Calculated properties

compound & symmetry & expt. & theory & formation energy [eV per atom] \\
\hline
LaYBi & P4/nmm & - & r2SCAN & -0.9 \\
MAX-phase Mo$_2$GaC & - & - & PET-MAD-S 1.6 (machine-learned potential) & -0.1 \\
Cd$_2$In$_2$O$_5$ & R3m & - & r2SCAN & -1.5 \\
CaAlSiO$_4$F & C2/c & formation enthalpy -2728 kJ/mol (298.15 K, thermodynamic retrieval using the calorimetric entropy) & PBEsol & -3.2 \\